Calculated properties

## Ga2Al2N3P in Cmm2, No. 35
PBEsol results
calculated band gap: 0.2 eV

## vacancy-ordered double perovskite cesium hexabromozirconate
LDA results
calculated band gap: 2.7 eV
experiment: Cs2ZrBr6 (Fm-3m): optical gap 3.76 eV (nanostructure, UV-visible absorption onset)

## Ta7W in Cmmm, No. 65
LDA (VWN) results
calculated band gap: 0.0 eV

## LuCuGa in P6_3/mmc, No. 194
HSE06 results
calculated band gap: 0.0 eV

## stannite Cu2HgGeS4 in I-42m, No. 121, -2.25% uniaxial strain along [110], other dimensions held
HSE06 results
calculated band gap: 1.3 eV
experiment: unstrained Cu2HgGeS4 (high-temperature orthorhombic, Pmn21): band gap 1.6 eV

## LuHfGe4 in Pm, No. 6
r²SCAN+SOC results
calculated band gap: 0.0 eV

## CaSnPbTe3 in Imm2, No. 44
r²SCAN+SOC results
calculated band gap: 0.6 eV

## FrRbTiCl6 in F-43m, No. 216
DD-r²SCANH results
calculated band gap: 5.3 eV

## In4AlGaN6 in Pm, No. 6, +1% uniaxial strain along [100]
HSE06 results
calculated band gap: 1.2 eV

## Zn2Y in P6/mmm, No. 191
LDA results
calculated band gap: 0.0 eV

## Mg2Zr2Zn in I4/mmm, No. 139
LDA results
calculated band gap: 0.0 eV

## InGeS3 in C2/m, No. 12, -1% biaxial strain in the (001) plane
HSE06+D3(BJ) results
calculated band gap: 1.6 eV

## B2 PdCu, -0.5% biaxial strain in the (111) plane
LDA results
calculated band gap: 0.0 eV
experiment: unstrained PdCu (Pm-3m): band gap 0 eV (metallic, no gap)

## Pt3TeSe5 in R3
HSE06+D3(BJ) results
calculated band gap: 0.0 eV

## Sn3Si2Ge in Imm2, No. 44, -1.5% biaxial strain in the (001) plane
PBEsol results
remark: doubtful: the gap is so narrow that the bands may be crossed or inverted
calculated band gap: 0.1 eV

## zinc metasilicate (ZnSiO3) in Ibam, No. 72
optB86b-vdW+U results
calculated band gap: 3.8 eV

## AlGa2AsO7 in Cm, No. 8, on the lattice of AlGa2PO7
HSE06 results
calculated band gap: 5.4 eV

## InAl3P2Sb2 in P-4m2, No. 115, on the lattice of InGa3P2Sb2
GW (G0W0 from r²SCAN) results
calculated band gap: 1.8 eV

## HfSn3Zr4N2 in Fmmm, No. 69, on the lattice of HfTi3Zr4N2
LDA results
calculated band gap: 0.0 eV

## LaAuS2 in P2_1/m, No. 11, +3.6% uniaxial strain along [100]
HSEsol results
calculated band gap: 2.2 eV

## AgZr6Al in P4/mmm, No. 123, on the lattice of MgZr6Al
HSE06 results
calculated band gap: 0.0 eV

## Zr4AuCu in Cmmm, No. 65
HSE06 results
calculated band gap: 0.0 eV

## Nb2V2CN3 in Pm
r2SCAN results
calculated band gap: 0.0 eV

## SnHgSe2 in R3m
DD-r²SCANH results
calculated band gap: 0.7 eV

## HgTl2PbBr4 in C2/m, No. 12
SCAN0 results
calculated band gap: 3.3 eV

## clinocervantite (antimony(III,V) oxide)
HSE06 results
calculated band gap: 3.5 eV
experiment: SbO2 (Pna21): band gap 3.26 eV (powder, UV-vis absorption at room temperature)

## B20 RuGe in P213, +2% uniaxial strain along [111], other dimensions held
HSE06 results
remark: doubtful
calculated band gap: 0.6 eV
experiment: unstrained RuGe (B20 cubic, P213): band gap 0.15 eV (ceramic, electrical resistivity)

## YRhIn2 in Cmcm
WC results
calculated band gap: 0.0 eV

## TaNi6Cd in P4/mmm, No. 123, on the lattice of TaNi6In
rev-vdW-DF2 results
calculated band gap: 0.0 eV

## ScPtAl in P-62m
HISS+SOC results
calculated band gap: 0.0 eV

## In3P2As in Imm2, No. 44
HISS results
calculated band gap: 1.3 eV

## Ca2PdGe in Amm2, No. 38
PBEsol results
calculated band gap: 0.0 eV